DFT results

Task: estimate the PET-OMat-S (machine-learned potential) result for hcp zinc metal (P63/mmc) (remark: without LO-TO splitting).
Answer: highest optical phonon frequency at Γ 169 cm^-1
Experimentally, Zn (P63/mmc) has a highest zone-centre phonon of 4.57 THz (hcp, 80 K, Γ3+ mode).

Q: What does PBE give for Ta2NbMoC4 (R3m) (constrained to the Hf2NbMoC4 lattice)?
A: The average nearest-neighbour interatomic distance is 2.253 angstrom and the average distance from the Ta site to its 6 nearest neighbors is 2.269 angstrom.

Q: What does rigid-ion Morse (force field) give for Ba2TiSnO6 (Pmm2) (remark: doubtful)?
A: The average volume per atom is 13.4 Å³/atom.

Task: estimate the revPBE result for CoFeCTe (Pmn21).
Answer: density of states within about 0.2 eV of the Fermi energy 0.590 states/eV per atom

Q: What does PBE give for B12PbSn (P4/mmm)?
A: The density ρ is 5.070 g/cc, the average nearest-neighbour interatomic distance is 1.905 angstrom, the a is 4.210 angstrom, the lattice parameter c is 8.420 angstrom and the average distance from the Sn site to its 24 nearest neighbors is 3.093 angstrom.

Q: What does PBEsol give for L12 Au3Ag?
A: The polycrystalline longitudinal sound velocity is 3.419 km/s, the S-wave velocity of the polycrystalline material is 1.328 km/s and the Debye temperature from elastic constants is 174.8 K.

Q: What does LDA give for Ru2Cl3Br3 (Amm2) (remark: doubtful: it includes the strain energy of another functional's geometry)?
A: The E_f is -0.70 eV atom⁻¹.

Q: What does PBEsol give for BaSnN2C2S2Cl2 (Pm) (ε_biax = -1.6% in the (001) plane)?
A: The a is 5.687 angstrom, the unit-cell parameter b is 4.272 angstrom, the lattice parameter c is 8.879 angstrom, the density ρ is 3.469 g/cc, the average nearest-neighbour interatomic distance is 1.895 angstrom and the minimum first-shell distance around Sn is 2.555 angstrom.

Q: What does PBEsol give for BaCd2Sb2 (P-3m1) (remark: doubtful)?
A: The density of states within about 0.2 eV of the Fermi energy is 0.047 states/eV per atom.

Q: What does PBE give for A15 triniobium aluminide (Pm-3n) ([110] axis strained uniaxially by +0.5%) (remark: doubtful: the cells may differ in a second way, such as a distortion that only some of them made, so their differences needn't come from the stated change)?
A: The average volume per atom is 17.5 Å³/atom.

Task: estimate the PBEsol result for V3Mn3Sn2 (Pm).
Answer: a 5.318 angstrom, unit-cell parameter b 4.262 angstrom, lattice parameter c 5.411 angstrom, density ρ 8.222 g/cc, average nearest-neighbour interatomic distance 2.418 angstrom and conventional unit-cell parameter β 113.9 deg

Q: What does PBEsol give for rhombohedral perovskite lanthanum aluminium oxide?
A: The calculated band gap is 3.94 eV.
Experimentally, it has a band gap of 5.6 eV (single crystal, optical measurement).

Task: estimate the PBE result for LiCo6P4 (P-6m2) (ε_biax = +1.5% in the (10-10) plane).
Answer: average volume per atom 11.4 Å³/atom

Task: estimate the PBE result for tantalum monoarsenide (P63/mmc).
Answer: density of states within about 0.2 eV of the Fermi energy 0.296 states/eV per atom, avg. Fermi velocity v_F 3.778 10⁵ m/s, Hill shear modulus 101.4 GPa and VRH Young's modulus 254.2 GPa

Task: estimate the PBE result for GaAlN2 (Cm).
Answer: harmonic mean of the directional hole effective masses 0.562 m₀

Task: estimate the PBE result for MoRu2 (Fd-3m).
Answer: density ρ 11.00 g/cc, average nearest-neighbour interatomic distance 2.660 angstrom, a 7.115 angstrom and average distance from the Mo site to its 16 nearest neighbors 2.982 angstrom

Task: estimate the AM05 result for CoNi4Cu5 (P-6m2) (ε_biax = +3% in the (0001) plane).
Answer: magnetic moment per atom 0.19 Bohr magnetons per atom

Q: What does RPBE give for sodium tellurate(IV) (Pma2)?
A: The calculated band gap is 2.56 eV.

Q: What does r2SCAN give for HfNb2TiC4 (C2/m) (-1% biaxial strain in the (100) plane)?
A: The density of states within about 0.2 eV of the Fermi energy is 0.310 states/eV per atom, the strain energy is 4.344 meV atom⁻¹ and the direction-averaged in-plane stress σ_ip (positive for tension) is -6.165 GPa.

Q: What does LDA give for SiSn (I-4m2)?
A: The density of states within about 0.2 eV of the Fermi energy is 0.393 states/eV per atom and the avg. Fermi velocity v_F is 12.62 10⁵ m/s.

Q: What does WC give for TiVO4 (Pc) (remark: doubtful: the average over energy may be far from the value at the Fermi level itself, and can even change the other way)?
A: The density of states within about 0.4 eV of the Fermi energy is 0.364 states/eV per atom.

Task: estimate the GFN1-xTB (tight binding) result for AlB3N4 (Pmm2) (6 GPa) (remark: doubtful).
Answer: harmonic mean of the directional hole effective masses 1.945 m₀

Task: estimate the r2SCAN result for Hf8C5 (R-3m) (+1% biaxial strain in the (0001) plane).
Answer: density of states within about 0.4 eV of the Fermi energy 0.377 states/eV per atom, strain energy 3.891 meV atom⁻¹ and direction-averaged in-plane stress σ_ip (positive for tension) 4.108 GPa

Q: What does r2SCAN give for Sc2GaN3 (P3m1) (constrained to the In2GaN3 lattice)?
A: The C33 is 193.4 GPa, the C44 is 52.67 GPa, the ν_H is 0.290, the polycrystalline longitudinal sound velocity is 7.214 km/s, the S-wave velocity of the polycrystalline material is 3.921 km/s and the Debye temperature from elastic constants is 538.1 K.

Q: What does PET-MAD-S 1.6 (machine-learned potential) give for zirconium silicon sulfide (P4/nmm) (ε_biax = -0.8% in the (110) plane)?
A: The average volume per atom is 16.9 Å³/atom.
Measurements on unstrained ZrSiS (P4/nmm) find a volume of 16.95 Å³/atom (diffraction).

Q: What does GFN1-xTB (tight binding) give for In5P2As3 (Imm2)?
A: The min. optical phonon freq. at Γ (imag. as negative) is 21.71 cm^-1.

Task: estimate the PBE result for W2CO (Cc).
Answer: a 5.763 angstrom, unit-cell parameter b 10.06 angstrom, lattice parameter c 5.918 angstrom, density ρ 15.31 g/cc, average nearest-neighbour interatomic distance 2.164 angstrom and conventional unit-cell parameter β 90.18 deg

Task: estimate the MACE-MPA-0 (machine-learned potential) result for CaCuSe2 (P4/mmm) (remark: without LO-TO splitting).
Answer: highest optical phonon frequency at Γ 212 cm^-1

Task: estimate the MACE-MPA-0 (machine-learned potential) result for CoAuAl3 (P3m1) ([0001] axis strained uniaxially by +1%).
Answer: strain energy 0.981 meV atom⁻¹ and uniaxial stress σ (positive in tension) 2.009 GPa

Task: estimate the LDA result for magnesium metagermanate ilmenite (2.5 GPa).
Answer: average volume per atom 9.4 Å³/atom
As measured, MgGeO3 (R-3) at ambient pressure has a volume of 9.67 Å³/atom (diffraction).

Q: What does PBE+D3(BJ) give for LaGaTe3 (P3m1)?
A: The bulk modulus B_0 is 32 GPa.

Task: estimate the PBE result for a two-dimensional crystal of HfSnSe2S2 (uniaxial ΔL/L_0 = +0.8% along the in-plane direction orthogonal to a shortest lattice vector).
Answer: a 3.712 angstrom, unit-cell parameter b 6.661 angstrom, average nearest-neighbour interatomic distance 2.585 angstrom, thickness between the outermost atoms 3.076 angstrom, minimum first-shell distance around Hf 2.492 angstrom and longest Hf bond length in the first coordination shell 2.783 angstrom